Compound  Symmetry  System  Method  Remark  Result  experiment
tetragonal LaPt2Si2  P4/nmm, no. 129  -  GGA-PBE  -  calculated electronic band gap 0.00 eV  band gap 0 eV (CaBe2Ge2 type, a metal, no gap)
orthorhombic La4N2Se3  Pnnm, no. 58  -  MACE-MPA-0+D3(BJ) (machine-learned potential)  doubtful: it relaxed to a cell whose proportions differ from the given one's by over 8%  min. optical phonon freq. at Γ (imag. as negative) 27.43 cm-1  -
rhombohedral NiMn  R-3m, no. 166  -  LDA  -  average volume per atom 10.0 Å³ per atom  NiMn (P4/mmm): volume 11.89 Å³/atom (diffraction)
ScVTe10  -  sheet, +0.8% biaxial strain in its plane  GGA-PBE  doubtful  work function Φ 4.82 eV  -
half-Heusler MgCuBi  F-43m  -  SevenNet-0 (machine-learned potential)  -  average volume per atom 22.4 Å³ per atom  -
perovskite SrTaNO2  I4/mcm  +4.5% biaxial strain in the (100) plane  GGA-PBEsol  -  c lattice constant 8.570 angstrom; density ρ 7.664 g/cm^3; average nearest-neighbor distance 2.176 angstrom; smallest first-neighbour distance of oxygen 2.019 angstrom; longest O bond length in the first coordination shell 2.047 angstrom; relative change in the (100) interplanar spacing -2.746 %  unstrained SrTaNO2 (tetragonal perovskite, I4/mcm): a = 5.702, c = 8.054 Å
trigonal SrGeCO  P3m1, no. 156  cell parameters taken from SrSnCO  WC  doubtful  near-Fermi-level density of states (DOS, window half-width ≈ 0.2 eV) 0.060 states/eV per atom  -
ZrTiGe2  P2/m  -  GGA-PBEsol  -  near-Fermi-level density of states (DOS, window half-width ≈ 0.2 eV) 0.517 states/eV per atom; average electron speed at the Fermi level 3.506 10⁵ m/s; ħω_p (directional average) 3.933 eV; orientationally averaged ρλ figure of merit 15.75 10⁻¹⁶ Ω m²  -
rhombohedral ordered Ge0.9Si0.1  R3m, no. 160  -1% equibiaxial strain in (0001)  GGA-PBEsol  -  strain energy 2.650 meV atom⁻¹; mean in-plane normal stress in the tension-positive convention -1.790 GPa  -
monoclinic ordered In0.75Al0.25N  Pm, no. 6  +0.75% equibiaxial strain in (100)  PBE0@PBE  -  calculated electronic band gap 1.97 eV  -
hexagonal boron monophosphide (BP)  P-6m2, no. 187  P-6m2 symmetry prior to optimization  PBE+D3(BJ)  -  density ρ 2.246 g/cm^3; average nearest-neighbor distance 1.846 angstrom; lattice parameter a 3.198 angstrom; c lattice constant 6.976 angstrom; minimum B–neighbor distance d_min 1.846 angstrom  BP (cubic, F-43m): density 2.97 g/cm³
orthorhombic SrZnF4  Cmc21, no. 36  -  r²SCAN  -  average volume per atom 13.7 Å³ per atom  SrZnF4 (I41/a): volume 14.42 Å³/atom (diffraction)
cubic Y3InN4  Pm-3m, no. 221  cell parameters taken from Sc3InN4  r²SCAN  -  calculated minimum vertical band gap 1.030 eV  -
monoclinic ordered Zr0.5Ti0.5O2  C2/m, no. 12  (010) in-plane biaxial strain of +1.5%, no out-of-plane cell relaxation  PET-OMat-S (machine-learned potential)  -  min. optical phonon freq. at Γ (imag. as negative) 93.79 cm-1  -
tetragonal Gd2S2Te  I4/mmm, no. 139  at p = 2 GPa  GGA-PBEsol  -  max. atomic spin moment ms 6.764 Bohr magnetons  -
orthorhombic AlB2N3  Cmc21, no. 36  +3.6% shear, axes [010] and [001]  GGA-PBE  -  strain energy 7.143 meV atom⁻¹; shearing stress 8.634 GPa  -
monoclinic SnWO5  Pm, no. 6  +1.5% equibiaxial strain in (010)  r²SCAN  -  longest W bond length in the first coordination shell 2.062 angstrom; relative change in the (010) interplanar spacing -0.384 %  -
orthorhombic zinc monoantimonide  -  -  HSE06  -  calculated electronic band gap 0.64 eV  band gap 0.56 eV (298 K, from conductivity slope or optical absorption edge, not stated which)
tetragonal ordered CdSe0.25Te0.75  I-42m, no. 121  cell parameters taken from Hg4SeTe3  r²SCAN  -  average nearest-neighbor distance 2.751 angstrom; average distance from the Cd site to its 4 nearest neighbors 2.808 angstrom  -
rock-salt zirconium monophosphide  -  at p = 7.5 GPa  LDA  without LO-TO splitting  highest optical phonon frequency at Γ 368 cm-1  -
hexagonal Lu2InGaO6  P-6m2, no. 187  -  LDA  doubtful: it includes the strain energy of another functional's geometry  enthalpy of formation -3.06 eV/atom  -
4H-carborundum  -  P63mc symmetry prior to optimization  PBE0+D3(BJ)-ATM  -  calculated electronic band gap 3.90 eV  band gap 3.27 eV (4H, indirect)
tetragonal ZrTl  P4/nmm, no. 129  cell parameters taken from ZrAg  GGA-PBE  -  calculated electronic band gap 0.00 eV  -
monoclinic Na2Sb2TeSe3  Pm, no. 6  -3% equibiaxial strain in (001)  GGA-PBEsol  -  longest Na bond length in the first coordination shell 3.145 angstrom; relative change in the (001) interplanar spacing 2.862 %  -